CuGaCl4 (P222) by DFT (r2SCAN) → volume 38 Å3/atom; vs observed: CuGaCl4 (P-42c): volume = 24.90 Å³/atom (288 K, diffraction)
L12 TiNi3 (Pm-3m, cubic) by DFT-PBE → volume 12 Å3/atom; vs observed: TiNi3 (P63/mmc): volume = 11.67 Å³/atom (diffraction)
orthorhombic CdPbAs4P10 (Pnma, orthorhombic) by DFT (r2SCAN) → volume 24 Å3/atom
tetragonal CaLaMg2Si2 (P4mm, tetragonal) by DFT (r2SCAN) → volume 24 Å3/atom
trigonal bismuth thioiodide (P3m1, trigonal) by r²SCAN+rVV10 → volume 33 Å3/atom; vs observed: BiSI (Pnma): volume = 29.62 Å³/atom (diffraction)
monoclinic cadmium phosphinate (C2/c, monoclinic) by r²SCAN+rVV10 → volume 12 Å3/atom; vs observed: volume = 12.05 Å³/atom (293 K, diffraction)
monoclinic Li7Mg2Ga7O16 (P2/m, monoclinic) by DFT-PBEsol → volume 9 Å3/atom
monoclinic Tl2Sn2S3 (C2/c, monoclinic) by r²SCAN+rVV10 → volume 27 Å3/atom
M'-type yttrium orthotantalate by DFT (r2SCAN) → volume 12 Å3/atom; vs observed: volume = 12.22 Å³/atom (diffraction)
CsIrPtSb2 (I-4m2) by r²SCAN+rVV10 → volume 27 Å3/atom
tetragonal niobium monoarsenide (I4_1md, tetragonal) by DFT (r2SCAN) → volume 18 Å3/atom; vs observed: volume = 17.39 Å³/atom (diffraction)
trigonal Ti2Ag2O (P-3m1, trigonal) by DFT (r2SCAN) → volume 14 Å3/atom
CsRuAs (P4/nmm) by DFT-PBE → volume 36 Å3/atom
orthorhombic LiAlTiO4 (Imma, orthorhombic) by DFT (r2SCAN) → volume 10 Å3/atom
Ag2ZrCl6 (P-31m) by r²SCAN+rVV10 → volume 25 Å3/atom
Nb2Al2Si2H (P1) by DFT (r2SCAN) → volume 14 Å3/atom
tetragonal Ba2Zn (I4/mmm, tetragonal) by DFT (r2SCAN) → volume 44 Å3/atom
tetragonal LuOAt (P4/nmm, tetragonal) by HSE06+D3 → volume 23 Å3/atom
rhombohedral thorium nitride fluoride (R-3m, rhombohedral) by r²SCAN+rVV10 → volume 16 Å3/atom
cubic CaPt (Pm-3m, cubic) by DFT-PBE → volume 21 Å3/atom
LaMgGa (P-62m) by r²SCAN+rVV10 → volume 25 Å3/atom; vs observed: volume = 25.56 Å³/atom (diffraction)
trigonal Sr2Ce4Rh11 (P-3m1, trigonal) by DFT-PBE → volume 20 Å3/atom
monoclinic AlReO4 (C2/m, monoclinic) by DFT-PBE → volume 10 Å3/atom
tetragonal CuBe2GaSe4 (I-42m, tetragonal) by HSE06+D3 → volume 19 Å3/atom